Simulation summary

MgZnTh2N4 [Pmma] | r2SCAN meta-GGA | average volume per atom: 14.0 Å³/atom
MgAs2P2 [P21/c] | r2SCAN meta-GGA | average volume per atom: 21.6 Å³/atom
Ga12PdY4 [Im-3m, cubic] | r2SCAN meta-GGA | average volume per atom: 18.6 Å³/atom
Nb2O6Pb [P2_1/c, monoclinic] | r2SCAN meta-GGA | average volume per atom: 13.3 Å³/atom; vs experiment: Nb2O6Pb (R3m): volume 13.62 Å³/atom (diffraction)
AuMn2Pd [I4/mmm, tetragonal] | r2SCAN meta-GGA | average volume per atom: 15.6 Å³/atom
BHg3O3 [R-3c, rhombohedral] | r2SCAN meta-GGA | average volume per atom: 19.3 Å³/atom
Ga2Se3 [C2/m, monoclinic] | r2SCAN+D4 | average volume per atom: 26.0 Å³/atom; vs experiment: Ga2Se3 (Cc): volume 24.56 Å³/atom (diffraction)
Ba4PtP2 [P4/mmm] | DFT (PBEsol) | average volume per atom: 31.9 Å³/atom